Calculated properties

| crystal | symmetry | case | functional | result | experiment |
|---|---|---|---|---|---|
| Cs₂CdZnF₆ | P4/mmm | P4/mmm ordering, 33% unlike pairs | DFT-PBEsol | energy relative to the Fm-3m order 13.59 meV/atom | - |
| CsH | Pm-3m | +2% biaxial strain in the (111) plane | PET-OMAD-S (machine-learned potential) | volume 26.6 Å³ per atom | unstrained CsH (Fm-3m): volume = 32.40 Å³/atom (diffraction) |
| Mg₃Cd₃S₄Se₂ | P3m1 | - | GAM | volume 26.4 Å³ per atom | - |
| alpha-Cs₂CdI₄ | - | - | DFT-HSE06 | computed band gap 3.85 eV | - |
| PbGe₁₁Si₂ | R3m | - | SOGGA | density of states within about 0.4 eV of the Fermi level 0.115 states/eV per atom | - |
| chalcopyrite CuAlTe₂ | - | +1.5% equibiaxial strain in (001) | PET-OMAD-S (machine-learned potential) | energy relative to the unstrained cell 2.257 meV/atom; mean in-plane stress, positive in tension 0.892 GPa | - |
| C₁₆H₂₀Te₂ | P-1 | - | r2SCAN+D3(BJ) | lowest optical phonon at the zone centre (negative if imaginary) 32.18 cm⁻¹ | - |
| In7AlSb8 | Amm2 | - | PET-OMat-S (machine-learned potential) | lowest optical phonon at the zone centre (negative if imaginary) 24.93 cm⁻¹ | - |
| AuRh₇ | Fm-3m | +2.4% uniaxial deformation along [110], cell otherwise fixed | DFT-r2SCAN | mean distance to the nearest neighbour 2.716 Å; shortest distance from Rh to its first shell of neighbours 2.716 Å; longest distance from Rh to its first shell of neighbours 2.781 Å | - |
| H4CuO2Cl2 | Pmna | - | LDA+U | magnetic moment 0.11 μB per atom | - |
| Ti₃VC₂P₂ | P-6m2 | P-6m2 ordering, 20% unlike pairs | rev-vdW-DF2 | density of states within about 0.4 eV of the Fermi level 0.468 states/eV per atom | - |
| CdN4H8Cl2 | C2/m | - | DFT-r2SCAN | median energy of the optical transitions 10.61 eV | - |